First-principles data

formula & symmetry & case & lab value & method & result \\
\hline
wurtzite AlN & P6$_3$mc & - & shear modulus = 126 GPa (ceramic, hot-pressed), Young's modulus = 320 GPa (ceramic, hot isostatically pressed), C11 = 410 GPa, C12 = 148.5 GPa (single crystal, 300 K), C13 = 100 GPa (wurtzite, 300 K) & BLYP & G$_H$ 127.2 GPa; VRH-averaged elastic modulus E 309.2 GPa; single-crystal elastic constant C11 365.7 GPa; single-crystal elastic constant C12 109.3 GPa; single-crystal elastic constant C13 78.26 GPa \\
AlB$_4$N$_4$P & Cm & under 5 GPa pressure & - & rev-vdW-DF2 & calculated VBM–CBM gap 0.17 eV \\